Computed values

With r2SCAN meta-GGA, we obtain for the (11-20) surface plane of NaMgCuF₆ (P312) (5.1 Å thick film) (remark: doubtful: the run may have ended in a false, metastable or unconverged electronic or spin state) a valence band maximum below the vacuum level of 8.53 eV.

With DFT (PBEsol), we obtain for the (001) surface plane of CaZnP (C2/m) (12.5 Å thick film) a valence band maximum below the vacuum level of 2.99 eV.

Calculations on the (110) surface of ZrO2 (Pca21) (3.6 Å film) with r²SCAN+D3(BJ)-ATM yield a valence band maximum below the vacuum level of 6.06 eV.

Calculations on a (11-20) film of MgTi3O6 (about 8 Å thick (on the ordered crystal's own axes), with Se for the outermost O) with DFT (PBEsol) yield a valence band maximum below the vacuum level of 5.14 eV.

With DFT (PBEsol), we obtain for the (110) surface of CoAsO4 (Imma) (4.0 Å film) a valence band maximum below the vacuum level of 6.40 eV.

With revTPSS, we obtain for the (11-20) surface plane of LiBaBi (P6₃/mmc) (9.9 Å thick film) a valence band maximum below the vacuum level of 3.11 eV.

With HSE12s, we obtain for the (001) surface of orthorhombic SrSnO3 (Pnma) (5.7 Å film) a valence band maximum below the vacuum level of 6.30 eV. Experimentally, SrSnO3 (Pnma) has an ionisation energy of 7.923 eV (film, 11 nm, in situ UPS).

Calculations on a 2D slab of Ga₃SeS₂ with r2SCAN meta-GGA (remark: doubtful) yield a valence band maximum below the vacuum level of 6.16 eV.

With DFT-LDA, we obtain for a 2D slab of SnZrBr₆ (C2/m) (2 monolayers) a valence band maximum below the vacuum level of 6.52 eV.

Calculations on the (11-20) surface plane of delafossite copper(I) aluminate (R-3m) (7.1 Å thick film) with r²SCAN-L yield a valence band maximum below the vacuum level of 4.60 eV.

Calculations on the (100) surface plane of BaCaCdPAs (Cmc2₁) (8.7 Å thick film) with HSE12s yield a valence band maximum below the vacuum level of 3.94 eV.

Calculations on a 2D slab of Ta₃CSe₃ (R-3) (1L) with HSE06+D3(BJ) yield a valence band maximum below the vacuum level of 4.91 eV.

With r2SCAN meta-GGA, we obtain for the (11-20) surface of Cs3K2AuAs2 (R-3m) (6.0 Å film) a valence band maximum below the vacuum level of 1.47 eV.

With optPBE-vdW, we obtain for the (010) surface of MgHg4Te5 (R3m) (9.2 Å film) a valence band maximum below the vacuum level of 5.25 eV.

With rVV10, we obtain for a 2D slab of Te₂As₂Se (R-3m) (3 monolayers) a valence band maximum below the vacuum level of 5.01 eV.

With r2SCAN meta-GGA, we obtain for the (010) surface plane of HfPdSi (P2₁/m) (3.9 Å thick film) a valence band maximum below the vacuum level of 4.56 eV.